ordered K0.5Li3.5NiO3 (C2/m) / PBE+U / maximum spin magnetic moment on a single atom 1.630 μB
ordered Ga0.75Al0.25Sb (Cm), +1.2% biaxial strain in the (001) plane / HSE06@PBE / calculated direct band gap 0.690 eV
In3NPAs (P3m1) / DFT-PBE / length of lattice vector a 4.044 Å / c-axis lattice parameter 10.07 Å / density 5.407 g/cc / average nearest-neighbor distance 2.408 Å / shortest In–neighbor distance in the first coordination shell 2.192 Å / distance from In to its farthest first-shell neighbor 2.685 Å
LaZn2 (P6/mmm) / SCAN / density of electronic states g(E) within roughly 0.2 eV on either side of the Fermi level 0.775 states/eV per atom / ⟨vF⟩ 4.251 10⁵ m/s
GeSc2Se2Te2 (I-4m2), -2% biaxial strain in the (001) plane / DFT-PBE / calculated bandgap energy 0.27 eV
PdPtNi2 (Pmm2) / DFT (r2SCAN) / magnetic moment 0.61 μB per atom
CrS2 (chromium disulfide) (I-42d) / rev-vdW-DF2 (remark: doubtful: the cells may be in different spin or electronic states, so their differences needn't come from the stated change) / total-energy difference E − E_R-3m 192.6 meV atom⁻¹
monoclinic hafnium dioxide (P21/c), -2.4% biaxial strain in the (001) plane / DFT-PBEsol / length of lattice vector a 4.956 Å / b-axis length 5.033 Å / c-axis lattice parameter 5.363 Å / density 10.58 g/cc / average nearest-neighbor distance 2.031 Å / shortest O–neighbor distance in the first coordination shell 1.995 Å; vs measured: HfO2 (P21/c): a = 5.116, b = 5.172, c = 5.295 Å (on the paper's own axes); unstrained HfO2 (monoclinic, baddeleyite type, P21/c): density = 10.108 g/cm³ (298 K, X-ray density)